Compound & Case & Method & Largest single-site spin moment (m$_{max}$) [μ_B] & E$_{strained}$ − E$_{unstrained}$ [meV/atom] & Axial stress under uniaxial loading (tensile positive) [GPa] & measured \\
\hline
wolframite-type NiWO$_4$ & +1.5% uniaxial strain along [001], other dimensions held & DFT-PBEsol & 1.547 & 2.100 & 4.861 & NiWO4 (P2/c): ordered moment 2.25 μB (for Ni, by neutron diffraction, on a single crystal) \\